Simulation summary

r2SCAN predicts that TaRh3 (P6_3/mmc) has a formation energy of -0.62 eV per atom.
r2SCAN gives VNi2Si (P2_1/m) (at 15 GPa) a density of states within about 0.2 eV of the Fermi level of 0.588 states/eV per atom.
vdW-DF-cx gives ScTa2Ga4 (I4/mmm) (remark: doubtful: it includes the strain energy of another functional's geometry) a formation energy of -0.37 eV per atom.
r2SCAN+rVV10 predicts that TiNiAgAl (F-43m) has a computed band gap of 0.00 eV.
r2SCAN predicts that CuMoF6 (P63/mmc) has a computed band gap of 0.00 eV.
rVV10 gives triclinic rubrene (C42H28) (P-1) (remark: doubtful: the cell isn't fully relaxed) a hole mass (harmonic mean over directions) of 2.311 m_e.
EAM (force field) predicts that PdPt5 (C2/m) (-1.5% uniaxial strain along [010]) has a volume of 14.9 Å³ per atom.
HSE06 gives Ir2PtCu (P4/mmm) a bulk modulus of 274 GPa.
optB86b-vdW gives C2H6Cu (P2_1/c) a density of states within about 0.4 eV of the Fermi level of 0.088 states/eV per atom.
PBEsol predicts that Ta2O5 (tantalum pentoxide) (Pmma) has a hole mass (harmonic mean over directions) of 1.765 m_e.
PBEsol gives RbUO3Cl (P2_1/m) (+2% uniaxial strain along [100]) (remark: without LO-TO splitting) a highest zone-center phonon of 817 cm⁻¹.
PBEsol predicts that B6PBi3Sb2 (P3m1) (+0.8% uniaxial strain along [1-100]) has an energy relative to the unstrained cell of 0.612 meV/atom and a uniaxial stress, positive in tension of 1.396 GPa.
r2SCAN gives Cr2TaNbC4 (Imma) (Imma order with 46% unlike pairs) a density of 8.644 g/cm³, a mean distance to the nearest neighbour of 2.152 Å, a lattice constant a of 6.139 Å, a lattice constant b of 6.139 Å and a lattice constant c of 8.683 Å.
HSE06 predicts that MgRuO4 (I4_1/amd) has a formation energy of -1.29 eV per atom.
HSE06 gives Y2NiZnO6 (C2/m) an electron effective mass of 1.66 electron masses.
HSE06 predicts that wolframite-type scandium tantalate (P2/c) (+2.4% uniaxial strain along [010]) has a lattice constant a of 4.752 Å, a lattice constant b of 5.836 Å, a lattice constant c of 5.100 Å, a density of 6.810 g/cm³, a mean distance to the nearest neighbour of 1.954 Å and a shortest distance from Ta to its first shell of neighbours of 1.893 Å.
MACE-MPA-0 (machine-learned potential) predicts that BiIrF6 (R-3) has a volume of 16.2 Å³ per atom.
PET-OMat-S (machine-learned potential) gives HfTi5Ge4 (P4/m) an elastic constant C44 of 98.15 GPa, a Poisson's ratio (Hill average) of 0.224, a longitudinal speed of sound in a polycrystal of 5.829 km/s, a transverse speed of sound in a polycrystal of 3.477 km/s and an elastic Debye temperature of 448.4 K.
HSE06 gives Ir2PtAl3 (Cmmm) a formation energy of -1.13 eV per atom.
PBEsol gives NbFeNi (Pma2) a lowest optical phonon at the zone centre (negative if imaginary) of 54.67 cm⁻¹.
LAK gives Ba3Sc2Cu2O5S2 (I4/mmm) (remark: doubtful: it includes the strain energy of another functional's geometry) a formation energy of -2.68 eV per atom.
WC gives CrGeAl2 (I4/mmm) (at 20 GPa) a computed band gap of 0.00 eV.
PBEsol gives BaSrLi2P2 (P-3m1) a formation energy of -0.98 eV per atom.
r2SCAN gives TaRuCoGa (P-43m) (remark: doubtful: it includes the strain energy of another functional's geometry) an energy relative to the F-43m order of -38.54 meV/atom.
SevenNet-l3i5 (machine-learned potential) predicts that Li2CaMgBr6 (R3) has a bulk modulus of 25 GPa.
LAK predicts that Ruddlesden-Popper Ba2ZrO4 (I4/mmm) has an onset of strong absorption (10 per μm) of 4.689 eV, a reflectance at 589 nm of 12.34 %, a refractive index at 589 nm of 2.083, an extinction coefficient at 589 nm of 0.000, a refractive index at 193 nm of 2.192 and an extinction coefficient at 193 nm of 1.008.
sX-LDA predicts that Cs2NiBrCl5 (I4mm) (+2.4% biaxial strain in the (001) plane, other dimensions held) has a computed smallest direct gap of 1.609 eV.
HSE06+D3(BJ) gives C9H8INO2S (P-1) (at 3 GPa) a volume of 10.2 Å³ per atom. When C9H8INO2S (P-1) at ambient pressure is measured, the volume is 12.69 Å³/atom (298 K, diffraction).
r2SCAN predicts that BaCoO2 (Cmme) (+0.75% biaxial strain in the (010) plane) has a magnetic moment of 0.00 μB per atom.
r2SCAN gives Ta2V3Rh (R-3m) a volume of 15.0 Å³ per atom.
HSE06 gives CsRb3Gd4Te8 (R-3m) a magnetic moment of 1.75 μB per atom.
mBEEF predicts that Ce2Pd4CuGa3 (P-4m2) has a magnetic moment of 0.23 μB per atom.